DFT results

Ca1 Cl5 Ni1 (C2/c)
functional: DFT-PBE
remark: doubtful: it includes the strain energy of another functional's geometry
formation energy: -1.21 eV per atom

Al1 O4 Ta1 (P-4m2)
functional: DFT-r2SCAN
computed band gap: 3.45 eV

Hf1 N4 Si2 (I-42d)
functional: LAK
computed smallest direct gap: 3.886 eV

Co1 Mo1 W6 (P-6m2)
functional: vdW-DF-cx
density of states within about 0.2 eV of the Fermi level: 1.280 states/eV per atom
spin polarisation near the Fermi level: -9.04 %
largest spin moment on one atom: 0.331 μB

CuO (P42/mnm)
functional: DFT-PBEsol
remark: doubtful: the cell is unstable against strain in DFT
elastic constant C11: 193.0 GPa
elastic constant C12: 128.8 GPa
elastic constant C13: 130.1 GPa
elastic constant C33: 177.1 GPa
elastic constant C44: -25.80 GPa

Mg1 O6 Sn1 Zn3 (R3m), +1% strain along the [1-100] axis, no transverse cell relaxation
functional: SevenNet-l3i5 (machine-learned potential)
energy relative to the unstrained cell: 0.797 meV/atom
uniaxial stress, positive in tension: 2.054 GPa

Y2MnSe4 (Fd-3m)
functional: DFT-PBE
remark: without LO-TO splitting
highest zone-center phonon: 225 cm⁻¹

MgZnSe2 (P3m1)
functional: DFT-PBE
bulk modulus: 50 GPa

bcc Fe (Im-3m)
functional: DFT (LDA)
elastic constant C12: 199.2 GPa
elastic constant C44: 152.5 GPa
largest spin moment on one atom: 1.918 μB
Poisson's ratio (Hill average): 0.298
longitudinal speed of sound in a polycrystal: 6.795 km/s
transverse speed of sound in a polycrystal: 3.648 km/s
expt.: C12 146 GPa (α, 298 K), C44 117 GPa (bcc), ordered moment 2.2 μB (for Fe, polarized neutron diffraction), Poisson's ratio 0.28 (α, bcc), longitudinal speed of sound 5.95 km/s (polycrystal, 295 K), transverse speed of sound 3240 m/s, or 3.24 km/s (298 K, Armco iron)

Al4 O5 (Cmcm), at a pressure of 7.5 GPa
functional: DFT-PBEsol
computed smallest direct gap: 0.936 eV

Cu1 In1 Li1 S3 (Imm2)
functional: DFT-PBEsol
volume: 18.6 Å³ per atom

Mo1 N3 Ti1 V1 (P3m1), at a pressure of 4.5 GPa
functional: DFT-PBEsol
density of states within about 0.2 eV of the Fermi level: 0.513 states/eV per atom

NaPb3 (Pm-3m)
functional: vdW-DF-cx
lowest optical phonon at the zone centre (negative if imaginary): 48.43 cm⁻¹

Cd2 Cu1 Mg1 S4 (P3m1)
functional: PET-OMat-S (machine-learned potential)
bulk modulus: 56 GPa

Pd1 Te4 Zr1 (P2/m)
functional: rev-vdW-DF2
volume: 27.6 Å³ per atom

Br3 N1 Y2 (Ibam), at a pressure of 1.5 GPa
functional: DFT-r2SCAN
longest distance from Y to its first shell of neighbours: 2.247 Å
change in volume: -2.564 %

LaLuF6 (P2/m)
functional: DFT-PBEsol
shear modulus (Hill average): 33.78 GPa
Young's modulus (Hill average): 88.29 GPa
Poisson's ratio (Hill average): 0.307
longitudinal speed of sound in a polycrystal: 4.612 km/s
transverse speed of sound in a polycrystal: 2.434 km/s
elastic Debye temperature: 324.4 K

Ba1 Mg1 Mo1 O8 W1 (I-4)
functional: DFT-HSE06
computed smallest direct gap: 4.705 eV

Ag2ZnSnTe4 (I-42m), -1.5% uniaxial strain along [001]
functional: DFT-PBEsol
mean transverse strain: 0.645 %

ordered Co$_{2}$Ge$_{0.5}$Sn$_{0.5}$ (P-6m2)
functional: DFT-PBEsol
density: 9.638 g/cm³
mean distance to the nearest neighbour: 2.392 Å
lattice constant a: 4.102 Å
lattice constant c: 5.048 Å
mean distance from the Co site to its first shell of neighbours: 2.621 Å

Ta2NbN3 (P-6m2)
functional: LAK
density of states within about 0.4 eV of the Fermi level: 0.260 states/eV per atom

Al1 As2 Ga2 P1 (Imm2)
functional: DFT-PBEsol
longitudinal speed of sound in a polycrystal: 5.543 km/s
transverse speed of sound in a polycrystal: 3.185 km/s
elastic Debye temperature: 376.5 K

h-BN
functional: rVV10
volume: 9.1 Å³ per atom
expt.: volume 9.04 Å³/atom (diffraction)

Co3 Er2 Si5 (Ibam)
functional: DFT-PBE
volume: 14.7 Å³ per atom

Ba2 Mn1 Ni1 O6 (P4/mmm), -0.5% uniaxial deformation along [110]
functional: DFT-PBEsol
magnetic moment: 0.42 μB per atom

ordered Ge$_{0.25}$Si$_{0.75}$O$_{2}$ (Cmmm), (001) biaxial strain, ε = +0.8%
functional: DFT-PBEsol
lowest optical phonon at the zone centre (negative if imaginary): 204.0 cm⁻¹
mean electronic relative permittivity: 3.682
long-wavelength refractive index (mean over directions): 1.919

W2SSe3 (P-3m1), P-3m1 order with 5% unlike pairs
functional: DFT (LDA)
computed band gap: 0.51 eV

PtCuAl2 (P4mm)
functional: DFT-PBEsol
volume: 14.2 Å³ per atom

As4 Mn1 O14 Os2 (P-1)
functional: PBE+U
formation energy: -1.49 eV per atom

alpha-quartz SiO$_{2}$, (0001) biaxial strain, ε = -1%
functional: MS2
volume: 12.6 Å³ per atom
expt.: unstrained SiO2 (P3121): volume 12.56 Å³/atom (diffraction)

Ir3NiSi4 (Pm)
functional: DFT-PBEsol
mean distance from the Ir site to its 10 nearest neighbours: 2.610 Å

Ga2 O7 P1 Sc1 (Cm), +1.5% strain along the [010] axis, no transverse cell relaxation
functional: DFT (LDA)
computed band gap: 3.99 eV